Simulation summary

crystal & symmetry & case & method & result & experimental value \\
\hline
germanium monosulfide (GeS) & P63mc & external pressure of 2 GPa & HSE & calculated minimum vertical band gap 1.163 eV & GeS (Pnma) at ambient pressure: smallest direct gap 1.6 eV (single crystal, room-temperature absorption) \\
hafnium zirconium oxide (HfZr2O6) & Immm & external pressure of 4 GPa & PET-OMat-S (machine-learned potential) & mean atomic volume 11 Å3/atom & - \\
cobalt silver silicide (CoAgSi2) & Pmc21 & - & DFT-LDA & calculated band-gap energy 0.0 eV & - \\
indium gallium oxide (InGaO3) & R-3 & +3.38% shear deformation between [1-100] and [11-20] & PET-OMAD-S (machine-learned potential) & ΔE vs. the undeformed cell 3.271 meV per atom; τ_shear 2.763 GPa & - \\
sodium lanthanum bismuth iodide (NaLaBiI) & P4/mmm & - & PET-OMat-S (machine-learned potential) & Voigt–Reuss–Hill shear modulus 16.01 GPa; Hill-averaged Young's modulus 40.89 GPa; elastic constant C11 55.71 GPa; elastic constant C12 31.47 GPa; elastic constant C13 10.66 GPa; elastic constant C33 60.07 GPa & - \\
niobium tungsten vanadium sulfide (NbWV2S8) & P-6m2 & spins antiparallel between neighbouring (0001) planes & PBE+D3(BJ) & near-Fermi-level density of states (DOS, window half-width ≈ 0.4 eV) 0.418 states/eV per atom; highest spin magnetic moment among all atomic sites 0.786 Bohr magnetons; ΔE with respect to the FM-initialized state 1.25 meV per V atom & - \\
cesium antimonide (Cs3Sb) & Fm-3m & external pressure of 2 GPa & DFT-LDA & lattice parameter a 8.493 Å; theoretical density 5.643 g/cc; mean nearest-neighbor separation 3.678 Å; mean bond length between the Cs site and its 8 nearest neighbours 3.678 Å & Cs3Sb (phase not stated) at ambient pressure: density 4.54 g/cm³ (X-ray density) \\
Bi3SbSe3Te3 & - & 2D sheet & DFT-LDA & E_vac − E_VBM 5.7 eV & - \\
cubic Rb3Bi & Fm-3m & +1.5% uniaxial strain along [111], other dimensions held & PBE+D3 & ΔE vs. the undeformed cell 0.607 meV per atom; axial stress under uniaxial loading (tensile positive) 0.291 GPa & - \\
scandium copper silicide (ScCuSi) & P-62m & - & SevenNet-0 (machine-learned potential) & mean atomic volume 16 Å3/atom & - \\
In5GaP6 & P-4m2 & - & DFT-LDA & calculated minimum vertical band gap 0.416 eV & - \\
CrTiTaN3 & P-3m1 & - & LAK & magnetization M 0.4 Bohr magnetons per atom & - \\
ordered In0.5Ga0.5Te & P4/mmm & - & WC & near-Fermi-level density of states (DOS, window half-width ≈ 0.2 eV) 0.460 states/eV per atom; Fermi velocity averaged over the Fermi surface 7.669 10⁵ m/s & - \\
In2GeSiO7 & Cm & - & GGA-PBEsol & electron band mass 0.30 m_e & - \\
ScBN2 & Cm & (001) biaxial strain, ε∥ = +2%, ε⊥ = 0 & GGA-PBE & mean nearest-neighbor separation 1.720 Å; minimum first-shell distance around B 1.425 Å; maximum first-shell bond length around boron 1.711 Å & - \\
RbKAu2 & Fm-3m & at 2 GPa & optB88-vdW & frequency of the lowest Γ-point optical mode (negative values denote imaginary frequencies) 47.08 1/cm & - \\